Simulation summary

Calculations on trigonal BaBeS2 (P3m1) with PET-OMat-S+D3(BJ) (machine-learned potential) yield an E_f of -1.04 eV/atom.
With r2SCAN, we obtain for monoclinic GaAl3As4 (Cm) a computed Eg of 1.48 eV. As measured, Ga0.25Al0.75As (alloy, F-43m) has a band gap of 2.0 eV (300 K, indirect, Schottky barrier photoresponse).
Calculations on Cu3Al (Pmmn) (-3% biaxial strain in the (001) plane) with r2SCAN yield a d_max from Al to its first coordination shell of 2.624 angstrom and an out-of-plane strain ε⊥ for the (001) orientation of 2.849 %.
With PBEsol, we obtain for tetragonal La2ScFeO6 (P4/mmm) an E_f of -2.95 eV/atom.
With LDA, we obtain for tetragonal Pb2AlNbO6 (P4/mmm) a Debye characteristic temperature from elastic data of 516.0 K.
Calculations on monoclinic BiSbTe3 (Cm) (Cm-type order, 56% pairs of dissimilar atoms) with PBE+D3(BJ) yield a mass per unit volume of 7.274 g cm⁻³, an average nearest-neighbour interatomic distance of 3.053 angstrom, a lattice parameter a of 20.24 angstrom, a lattice parameter b of 4.327 angstrom, a lattice parameter c of 14.16 angstrom and an angle between the a and c axes of the conventional cell of 128.0 deg.
Calculations on rhombohedral ZnBi2GeO6 (R3) with MACE-MPA-0 (machine-learned potential) yield a mean atomic volume of 12.8 Å^3/atom.
With PBE, we obtain for trigonal Al2InN3 (P-3m1) ((0001) plane strained biaxially by -2%) a mean atomic volume of 9.6 Å^3/atom.
Calculations on monoclinic Li2P3 (C2/m) with PBE yield an E_f of -0.35 eV/atom.
With PBE, we obtain for orthorhombic NbMoO5 (Amm2) (pressure: 6 GPa) a computed Eg of 0.00 eV.
With HSE06@PBE, we obtain for orthorhombic-I HfO2 (Pbca) a computed smallest direct gap of 5.859 eV. Measurements on HfO2 (monoclinic, P21/c) find a smallest direct gap of 5.61 eV (powder, 300 K, diffuse reflectance).
With HSE06@PBE, we obtain for W2Mo2Se3Te5 (P3m1) a computed smallest direct gap of 1.276 eV.
With PET-OMAD-S (machine-learned potential), we obtain for orthorhombic GeSc2Se2Te2 (Imm2) a lowest ω_opt(Γ) (< 0 if imaginary) of -68.15 1/cm.
Calculations on hexagonal NbTi2C2Si (P-6m2) with LDA yield a mean atomic volume of 11.8 Å^3/atom.
With PBEsol, we obtain for orthorhombic Cs2LiVS4 (Fddd) (+2.4% axial strain along [010] at fixed cross-section) a computed Eg of 1.60 eV.
Calculations on Ba3MnPtO6 (R-3c) with PBE+U yield a lattice parameter a of 10.21 angstrom and a lattice parameter c of 11.70 angstrom.